r2SCAN gives the (-214) facet of Nb11VB23H (P1, #1) a surface energy σ of 2.04 J m-2.
r2SCAN predicts that the (010) facet of CrB-type HfNi (spin-restricted) has a workfunction of 3.97 eV.
r2SCAN gives the (210) facet of V5NiRh2 (P-4m2, #115) a workfunction of 4.18 eV.
r2SCAN gives the (30-1) facet of Cu2GaS3 (Cc, #9) (remark: on the second side of (30−1), with the saddle 0.24 eV below the gas) an energy barrier for dissociating gaseous H2O on the surface (r²SCAN) of 0.00 eV.
HSE06 without dispersion (on r2SCAN+rVV10's structures) gives AlV2O6F·2H2O (C2/m, #12) (scheme: MBD-FI, parts: layers) an exfoliation energy per unit area from dispersion-uncorrected HSE06 of 31.9 meV Å⁻².
G₀W₀@r2SCAN gives Se8S (C2, #5) (start: r²SCAN) a G0W0-corrected r2SCAN minimum direct band gap of 1.95 eV and a r2SCAN-based G0W0 direct–fundamental gap difference of 0.15 eV.
r2SCAN gives Li3Ga2Nb4O8 (P-3m1, #164) a magnetic moment of 0.00 μ_B/atom.
r2SCAN gives the (001) facet of La3BeN3 (P4/mmm, #123) a surface energy σ of 0.95 J m-2.
an optimally tuned hybrid with spin-orbit coupling gives barite (barium sulfate) a calculated bandgap energy of 10.30 eV.
r2SCAN predicts that the (001) facet of lithium stannate (Li2SnO3) (C2/m, #12) has a VBM depth below vacuum of 5.04 eV.
HSE06 gives In5Ga3O12 (P63/mmc) a magnetic moment of 0.00 μ_B/atom.
r2SCAN+rVV10 predicts that the (10-12) surface of SrCuSb (P63/mmc) has a surface energy σ of 0.89 J m-2.
r2SCAN+rVV10 gives TcAs2 (Im-3m, #229) a calculated bandgap energy of 0.00 eV.
r2SCAN gives Mg4Zn7O11 (R-3m, #166) a mass density of 5.77 g/cm³, a signed distance to the hull of all other phases (positive above) of 64 meV atom⁻¹ and an E_coh per atom of 4.25 eV per atom.
r2SCAN predicts that the (131) surface of Cu5InSi2Se8 (C2) (remark: may be polar) has a surface energy σ of 0.37 J m-2.
r2SCAN+U gives FeTi2VO6 (P1) an E_f of -2.75 eV per atom.
r2SCAN gives TiNbN2 (P4/mmm, #123) a magnetic moment of 0.00 μ_B/atom.
r2SCAN gives Ag2Hg2SiSe3S2 (P1, #1) a B0 of 44 GPa.
RPBE predicts that the (001) facet of PdCu5Sb3 (Pmmn, #59) (slab: large) has an E_ads(S) from RPBE of -0.26 eV.
HSE06 predicts that Ag6GeO4(SO4) (I41/amd, #141) has a V/N of 14.6 Å^3/atom. Experiment gives Ag6GeO4(SO4) (I41/amd) a volume of 14.42 Å³/atom (diffraction).
r2SCAN+U predicts that Al3VO6 (R3) has a mass density of 4.24 g/cm³ and a signed distance to the hull of all other phases (positive above) of 31 meV atom⁻¹.
r2SCAN+rVV10 gives KScS2 (R-3m, #166) a magnetic moment of 0.00 μ_B/atom.
r2SCAN gives V16Si16As15Te (P4mm) an E_f of -0.44 eV per atom.
r2SCAN gives the (111) facet of lanthanum fluorosulfide (LaSF) (P4/nmm, #129) a surface energy σ of 0.72 J m-2.